{"compound": "Co2Al5", "space_group": "P63/mmc", "method": "r²SCAN0", "remark": "perhaps far from converged in the k-mesh", "Debye temperature [K]": 630, "experiment": "Debye temperature 601 K (single crystal, calorimetric, relaxation calorimetry)"}
{"compound": "cubic lutetium dihydride", "method": "HSEsol", "Debye temperature [K]": 401, "experiment": "Debye temperature 361 K"}